Computed values

BaAl₂Te₂Se₂ (Cccm) | HSE06 | calculated direct gap E_g^dir: 2.97 eV | calculated energy gap including spin-orbit interaction: 2.77 eV
YAsO₃ (Pnma) | HSE06 | calculated direct gap E_g^dir: 4.24 eV | calculated energy gap including spin-orbit interaction: 3.75 eV | theoretical density: 5.10 g cm⁻³ | energy above the lowest-energy combination of other phases: 85 meV/atom
Ho2TeSe2 (Immm) | HSE06 (remark: 4f levels left out) | calculated direct gap E_g^dir: 2.55 eV | calculated energy gap including spin-orbit interaction: 1.84 eV
Ag₂MgSnSe₄ (I4̄) | HSE06 | calculated direct gap E_g^dir: 1.30 eV | calculated energy gap including spin-orbit interaction: 1.24 eV
antifluorite Mg₂Ge (Fm3̄m) | B3LYP | calculated direct gap E_g^dir: 2.03 eV | theoretical density: 3.06 g cm⁻³ | energy above the lowest-energy combination of other phases: -136 meV/atom; vs measured: smallest direct gap 1.6 eV (fluorite, Γ15 to Γ1 transition, from optical spectra), density 3.08 g/cm³ (antifluorite)
BaDy₂Te₄ (Pnma) | HSE06 (remark: 4f levels left out) | calculated direct gap E_g^dir: 1.41 eV | calculated energy gap including spin-orbit interaction: 1.18 eV
NiHg₇As₈P₈ (P1) | HSE06 | calculated direct gap E_g^dir: 0.43 eV
Nd(OH)2Cl (P21/m) | HSE06 (remark: 4f levels left out) | calculated direct gap E_g^dir: 6.45 eV | calculated energy gap including spin-orbit interaction: 6.41 eV
Cs₂Cd₃Te₄ (Ibam) | PBEsol | calculated direct gap E_g^dir: 1.57 eV; vs measured: band gap 2.45 eV (single crystal, direct, undoped)
Cu2CdSnSe2S2 (C2) | HSE06 | calculated direct gap E_g^dir: 0.86 eV | calculated energy gap including spin-orbit interaction: 0.83 eV
CsYZnTe₃ (Cmcm) | HSE06 | calculated direct gap E_g^dir: 2.14 eV | calculated energy gap including spin-orbit interaction: 1.87 eV
chalcopyrite CdSnSb₂ | HSE06 | calculated direct gap E_g^dir: 0.20 eV | calculated energy gap including spin-orbit interaction: 0.00 eV
orthorhombic NdGaO₃ | HSE06 (remark: 4f levels left out) | calculated direct gap E_g^dir: 5.68 eV; vs measured: smallest direct gap 6.29 eV (generalized ellipsometry)
orthorhombic perovskite PrGaO₃ | HSE06 (remark: 4f levels left out) | calculated direct gap E_g^dir: 5.56 eV | calculated energy gap including spin-orbit interaction: 5.52 eV
Ag₂GaAlO₄ (P2/m) | HSE06 | calculated direct gap E_g^dir: 2.43 eV | calculated energy gap including spin-orbit interaction: 2.39 eV
Al2Si2O7 (P21/c) | HSE06 | calculated direct gap E_g^dir: 7.17 eV
AgCdAlTe₃ (Cm) | HSE06+D3 | calculated direct gap E_g^dir: 1.46 eV | calculated energy gap including spin-orbit interaction: 1.33 eV | theoretical density: 5.69 g cm⁻³ | energy above the lowest-energy combination of other phases: 23 meV/atom
Nd₃GaO₆ (Cmc2₁) | HSE06 (remark: 4f levels left out) | calculated direct gap E_g^dir: 5.48 eV | calculated energy gap including spin-orbit interaction: 5.30 eV
SrWN₃ (C2/c) | HSE06 | calculated direct gap E_g^dir: 2.48 eV
CuMg₂GaS₄ (I4̄2m) | HSE06 | calculated direct gap E_g^dir: 3.00 eV | calculated energy gap including spin-orbit interaction: 2.99 eV
CuGa5O8 (F-43m) | HSE06 | calculated direct gap E_g^dir: 0.47 eV | theoretical density: 6.22 g cm⁻³ | energy above the lowest-energy combination of other phases: 80 meV/atom
Sr₃GeO₅ (I4cm) | r2SCANh | calculated direct gap E_g^dir: 4.37 eV | calculated energy gap including spin-orbit interaction: 4.37 eV | theoretical density: 5.21 g cm⁻³ | energy above the lowest-energy combination of other phases: 24 meV/atom
M'-YTaO₄ | HSE06 | calculated direct gap E_g^dir: 6.12 eV; vs measured: YTaO4 (C2/c): band gap 5.0 eV (transmittance)
Li₂PbGeS₄ (I4̄2m) | r2SCAN | calculated direct gap E_g^dir: 2.69 eV